Computed values

Cd4S2SeTe [I-4]; optB88-vdW; hole mass (harmonic mean over directions) 0.187 m_e
BaMoRuAs2 [I-4m2]; SevenNet-0 (machine-learned potential); lowest optical phonon at the zone centre (negative if imaginary) 37.60 cm⁻¹
L12 PdCu3 [Pm-3m]; DFT-PBEsol; lowest optical phonon at the zone centre (negative if imaginary) 154.1 cm⁻¹
Fr3At2IBr3Cl3 [Cm]; r2SCAN+D3(BJ)-ATM (remark: doubtful: it includes the strain energy of another functional's geometry); energy of formation -1.40 eV per atom
NaBa4CuC2O10 [I-42m], at a pressure of 3 GPa; DFT (r2SCAN); static permittivity 11.9
Mn5Fe [P-62m]; LAK; calculated band gap 0.00 eV
LuHfGe4 [Pm]; DFT (r2SCAN); lowest optical phonon at the zone centre (negative if imaginary) 83.57 cm⁻¹
SrTiN2 [I-42d]; WC; mean electron mass 1.27 electron masses
KAsF4 [C2], biaxially strained by +0.75% in the (001) plane; HISS; calculated band gap 7.01 eV
CoPtSe4 [P2/m], +3% uniaxial strain along [010]; r2SCAN+rVV10; lowest optical phonon at the zone centre (negative if imaginary) 114.7 cm⁻¹
Cd4S3Te [R3m]; hybrid DFT (HSE06); energy of formation -0.70 eV per atom
Ta2Pd [P4/nmm]; r2SCAN+D3(BJ); calculated band gap 0.00 eV
aluminum arsenate (AlAsO4) [Cmmm]; DFT-PBEsol; bulk modulus 223 GPa [measured: AlAsO4 (trigonal, P3121): bulk modulus 36 GPa]
Y2TeS [R3m]; DFT-PBEsol (remark: without LO-TO splitting); top optical phonon 314 cm⁻¹
OsSb2 [Pnnm]; DFT-PBEsol; energy of formation 0.00 eV per atom [measured: formation enthalpy -22.2 kJ/mol (powder, high-temperature direct synthesis calorimetry)]
Ni5SiP [P4/mmm]; DFT (LDA); energy of formation -0.57 eV per atom